DFT results

| Formula | Space group | System | Functional | Remark | Optical permittivity ε_opt | measured |
|---|---|---|---|---|---|---|
| wolframite-type magnesium wolframate | P2/c, monoclinic | - | r²SCAN+D3 | - | 4.12 | - |
| B1 potassium bromide | - | - | B3LYP | - | 2.36 | electronic permittivity 2.36 (square of refractive index) |
| potassium vanadium trioxide (KVO3) | Pbcm, orthorhombic | - | r²SCAN0 | - | 2.90 | - |
| rock-salt BaO | Fm-3m | - | HSE06+D3 | - | 3.71 | electronic permittivity 3.83 (rocksalt) |
| gamma'-Bi2MoO6 | - | - | r²SCAN+D3 | D3 may have made this false | 5.18 | - |
| rubidium cobalt trifluoride (RbCoF3) | Pm-3m, cubic | on the r2SCAN+D4 structure | PBEsol+U | on the structure from r²SCAN+D4 | 2.69 | electronic permittivity 2.18 (infrared reflectivity fit) |
| orthorhombic perovskite terbium orthoferrite | - | - | RPBE | - | 9.85 | electronic permittivity 4.82 (orthorhombic perovskite, single crystal, along a, 300 K, infrared reflectivity fit) |
| (NH4)6Sb4(SO4)3F12 | P3, trigonal | - | r²SCAN | - | 2.52 | - |